First-principles data

Compound	Space group	System	Theory	Remark	Result	measured
PbSnP2	R3m	+1.5% biaxial strain in the (0001) plane	PET-MAD-S 1.6+D3(BJ) (machine-learned potential)	-	volume 31.7 A^3/atom	-
rock salt cadmium monosulfide	Fm-3m, #225	biaxial ε∥ = +4.5%, (001) plane	PBEsol	-	volume 20.9 A^3/atom	unstrained CdS (F-43m): volume = 24.81 Å³/atom (diffraction)
Nb2VSi6	C222, #21	-	PBEsol	-	unit-cell edge length a 4.676 angstrom; b 8.187 angstrom; lattice constant c 6.487 angstrom; calculated density 5.420 g/cm^3; mean distance to the closest neighbouring atom 2.519 angstrom	-
InGaNAs	R3m, #160	applied [0001]–[1-100] shear of +4.5%	LAK	doubtful: the k-mesh, or the interpolation on it, may be too coarse	DOS near EF (about ±0.2 eV) 0.068 states/eV per atom	-
InBSb2	P3m1, #156	-	PBEsol	-	volume 25.2 A^3/atom	-
B1 yttrium monoselenide	-	-	LDA	-	DOS near EF (about ±0.2 eV) 0.450 states/eV per atom; Fermi-surface average of vF 9.276 10⁵ m/s	-
Mg3ZnO4	Pm-3m	at 15 GPa	GW (G0W0 from PBE)	-	computed band gap 5.08 eV	-
ordered NiSi0.25Ge0.75	R3, #146	-	PBE	-	volume 12.8 A^3/atom	-
BeZnSe2	P3m1	-	HSE06@PBE	-	computed minimum direct band gap 3.351 eV	-
L21 Ru2FeSi	-	-	PBEsol	-	lowest Γ-point phonon frequency excluding acoustic modes (imaginary reported as negative) 225.6 cm⁻¹	-
In2AlGaO6	Cm, #8	under biaxial strain of +1.6% in the (001) plane, other dimensions fixed	PBEsol	-	computed band gap 1.65 eV	-
NaLaZr2O6	P4/mmm, #123	-	PBEsol	-	unit-cell edge length a 4.068 angstrom; lattice constant c 8.310 angstrom; calculated density 5.318 g/cm^3; mean distance to the closest neighbouring atom 2.208 angstrom	-
Ni3Al4	C2/m, #12	-	PBE	doubtful: it includes the strain energy of another functional's geometry	formation energy per atom -0.38 eV atom⁻¹	-
barium yttrium niobate (Ba2YNbO6)	P4/mmm, #123	-	SevenNet-l3i5 (machine-learned potential)	-	second-order elastic constant C44 54.63 GPa	-
Li6Pb5Al	P3m1, #156	-	PET-MAD-S 1.6 (machine-learned potential)	-	second-order elastic constant C11 51.76 GPa; second-order elastic constant C12 21.44 GPa; second-order elastic constant C13 23.22 GPa; second-order elastic constant C33 56.10 GPa; second-order elastic constant C44 -0.45 GPa	-
lutetium orthotantalate (LuTaO4)	P2/c, #13	-	PBE	doubtful	volume 12.7 A^3/atom	volume = 11.92 Å³/atom (diffraction)
CdSiTe2	P-6m2	-	LDA (VWN)	-	computed band gap 0.00 eV	-
CuIn	P-6m2, #187	-	r2SCAN	-	volume 17.6 A^3/atom	-
Ca2Mg4AsBi3	Cm, #8	-	PBE+D3(BJ)	-	direction-averaged hole mass mh (harmonic mean) 0.111 mₑ	-
wurtzite aluminium antimonide	-	-	WC	without LO-TO splitting	highest Γ-point phonon frequency 322 cm⁻¹	AlSb (F-43m): highest zone-centre phonon = 319 cm⁻¹ (infrared reststrahlen reflectivity)
CoCdO3	R-3, #148	-	PBE	-	DOS near EF (about ±0.2 eV) 0.473 states/eV per atom; largest local magnetic moment (spin contribution) 0.701 μ_B; energy relative to the C2/c phase -30.96 meV/atom	-
ordered Sn0.5Ge0.5Te	-	sheet	PBE	doubtful	IP 4.28 eV	-
Cs2Pt3S2Se2	Fmm2, #42	biaxial ε∥ = -2%, (001) plane	PBEsol	-	direction-averaged hole mass mh (harmonic mean) 1.167 mₑ; E_strained − E_unstrained 5.630 meV/atom; ⟨σ∥⟩ (tension positive) -1.619 GPa	-
InAl5As6	P3m1	-	LDA	doubtful	me* 0.08 mₑ	-